Calculated properties

BeAs2O6 (P4_2/mnm, No. 136) by r2SCAN -> D_calc 5.53 g/cm^3, energy relative to competing phases 81 meV per atom, cohesive energy of the solid 4.50 eV/atom
Ba3Tm4O9 (barium thulium oxide) (R32, No. 155) by HSE06 (remark: 4f levels left out) -> calculated Eg (direct) 4.86 eV, calculated electronic band gap Eg with SOC included 4.84 eV
KFe2SbO6 (R-3), temperature: 300 by Boltzmann equation in PET-OMat, on a structure that the potential relaxed and DFT didn't -> MLIP-predicted mean relative line width of the phonon modes at room temperature from the Peierls-Boltzmann equation 2.29 %, coherence fraction κC/κL at room temperature (MLIP, BTE) 6.98 %, proportion of heat-carrying phonon scattering due to 4-phonon interactions at room temperature (Peierls-Boltzmann equation, machine-learning force field) 8.2 %, Λ50 at room temperature (phonon BTE, MLIP) 12.4 nm
V3SiN (Cmcm, No. 63) by r2SCAN -> K0 237 GPa
CaNd3Sc4Te8 (calcium neodymium scandium telluride) (R-3m, No. 166), pH: 7 by a Pourbaix diagram (r2SCAN, with tabulated energies of ions and oxides) -> ΔG_pbx (pH 7, 1.23 V) 5.15 eV/atom, proportion of atoms other than O and H forming aqueous or gaseous species at 1.23 V and pH 7 34 %, volume of oxygen-bearing solid decomposition products relative to the original volume at 1.23 V and pH 7 0.9
corundum-type Mg4Nb2O9 by r2SCAN -> mean atomic volume 10.8 Å³ per atom [expt.: volume = 10.79 Å³/atom (diffraction)]
Sc3TcC4 (scandium technetium carbide) (Immm, No. 71) by r2SCAN -> formation enthalpy -0.57 eV/atom
Lu2Mg2BeHfTi2O12 (I4_1/acd, No. 142) by r2SCAN -> formation enthalpy -3.34 eV/atom
Zr5Te4 (I4/m), (120) surface by r2SCAN -> workfunction 3.53 eV
BaSrTiSnO6 (F-43m, No. 216) by PBE0 -> electronic contribution to the dielectric constant 4.34, lowest optical phonon frequency at Γ -26 1/cm, highest phonon frequency at Γ with the non-analytical term correction 812 1/cm
AlTi4N5 (R-3m), spin-orbit: if heavy by anisotropic Eliashberg theory in r2SCAN -> Tc (anisotropic Eliashberg, r2SCAN, any SOC correction included) 9.0 K
PbAs2O6 (P-31m, No. 162), temperature: 300 by HSE06 -> isotropic average of κl at room temperature in the absence of isotopic disorder (HSE06 Boltzmann transport calculation) 8.38 W/mK, fraction of the scattering of heat-carrying phonons arising from four-phonon (4ph) processes in an HSE06 Boltzmann transport calculation at room temperature 9.0 %, mean free path above which phonons carry half of the heat at room temperature (Boltzmann transport, HSE06) 13.3 nm